DFT results

When KLiCdTe$_{2}$ in I$\bar{4}$m2, no. 119 is calculated with r2SCAN+rVV10, the net spin moment is 0.00 μ_B/atom.
We ran r2SCAN+rVV10 on LiFeSe2 in I-42d and found that its mean atomic volume is 22.6 Å^3/atom.
In the lab, Sr3V2O8 (R-3m) shows a volume of 14.10 Å³/atom (diffraction). When palmierite-type Sr$_{3}$V$_{2}$O$_{8}$ is calculated with r2SCAN+D3, the mean atomic volume is 13.9 Å^3/atom.
When NaUN$_{2}$ in R$\bar{3}$m, no. 166 is calculated with DFT (r2SCAN), the net spin moment is 0.00 μ_B/atom.
We ran DFT (r2SCAN) on RbCaCl$_{3}$ in Pnma, no. 62 and found that its density is 2.56 g/cm³, its energy relative to the most stable decomposition products is -25 meV per atom and its crystal binding energy relative to isolated atoms is 3.93 eV/atom.
We ran r2SCAN+U+rVV10 on FeSO4 in Pnma and found that its net spin moment is 0.00 μ_B/atom.
When KSb$_{2}$F$_{11}$ in P$\bar{1}$, no. 2 is calculated with hybrid DFT (HSE06), the calculated minimum direct band gap is 6.94 eV.
In experiments on CdTe (F-43m), the volume is 34.01 Å³/atom (diffraction). When B1 CdTe is calculated with r2SCAN+rVV10, the mean atomic volume is 27.6 Å^3/atom.
We ran hybrid DFT (HSE06) on RbMn4As3 in P4/mmm and found that its calculated VBM–CBM gap is 1.17 eV.
When Eu2CuAlSn2 in P3m1 is calculated with r2SCAN+rVV10, the shear modulus is 34 GPa and the modulus of elasticity is 83 GPa.
When BrF$_{5}$ in I4, no. 79 is calculated with DFT (r2SCAN), the net spin moment is 0.00 μ_B/atom.
When La$_{2}$InSe$_{4}$Cl in Pmc2$_{1}$, no. 26 is calculated with hybrid DFT (HSE06), the calculated VBM–CBM gap is 1.51 eV.